| Formula | Symmetry | System | Method | Remark | Bulk modulus K [GPa] | experiment |
|---|---|---|---|---|---|---|
| PtPd5 | Pmmm, No. 47 | - | EAM (force field) | - | 213 | - |
| PbGeC2 | P-4m2, No. 115 | - | PBEsol | - | 139 | - |
| Na | Im-3m | - | r2SCAN | - | 8 | bulk modulus 6.4 GPa (bcc) |
| Al4PAs3 | R3m, No. 160 | - | LDA | - | 78 | - |
| WC-type NbN | - | - | PBEsol | - | 339 | NbN (hexagonal epsilon, P63/mmc): bulk modulus 373 GPa (ceramic, 300 K, ultrasonic measurements) |
| VMn2Hf | Fm-3m, No. 225 | - | PBEsol | - | 200 | - |
| WC-type VN | P-6m2, No. 187 | - | PBE | - | 332 | VN (B1, Fm-3m): bulk modulus 268 GPa (film on MgO substrate, may not reflect bulk value) |
| HfZr3O8 | Cm, No. 8 | - | MACE-MPA-0+D3(BJ) (machine-learned potential) | - | 157 | - |
| γ-Fe | - | - | PBE | not the ground state | 212 | bulk modulus 127 GPa (fcc, zero-pressure term of linear pressure fit, synchrotron X-ray diffraction) |
| Hg3S2Se | C2, No. 5 | - | MACE-MPA-0+D3(BJ) (machine-learned potential) | - | 26 | - |
| MgSnN2 | R3m | - | AM05 | - | 113 | - |
| Ni | - | - | PBEsol | - | 231 | bulk modulus 183 GPa (isothermal) |
| TaSi | Cmmm, No. 65 | - | r2SCAN | - | 190 | - |
| In2AlGaAs3Sb | Amm2 | Amm2 order with 100% unlike pairs | PET-MAD-S 1.6 (machine-learned potential) | - | 56 | - |
| Pd2Co3 | R-3m | - | PET-OMat-S (machine-learned potential) | - | 173 | - |
| wurtzite InAs | - | - | PET-MAD-S 1.6+D3(BJ) (machine-learned potential) | - | 58 | InAs (cubic, F-43m): bulk modulus 58 GPa |
| Na6SbAsO8 | P23 | - | MACE-MPA-0 (machine-learned potential) | - | 46 | - |
| RbLaRu2O6 | P4/mmm, No. 123 | - | SevenNet-l3i5 (machine-learned potential) | - | 168 | - |
| GaAlSe3 | R-3c | - | MACE-MPA-0 (machine-learned potential) | - | 50 | - |
| NbAs | I41md, No. 109 | - | optB88-vdW | - | 167 | bulk modulus 180 GPa (tetragonal, high-pressure XRD) |
| In4Al4NP7 | Cm, No. 8 | - | GFN1-xTB (tight binding) | - | 68 | - |
| CsKBr2 | R-3m, No. 166 | 2 GPa | PBEsol | - | 23 | - |
| V2NbCN2 | Pm | - | PET-MAD-S 1.6 (machine-learned potential) | - | 262 | - |
| PbS | Fm-3m, No. 225 | at the lattice parameters of PbSe | LDA | - | 42 | unstrained PbS (galena, Fm-3m): bulk modulus 59.3 GPa |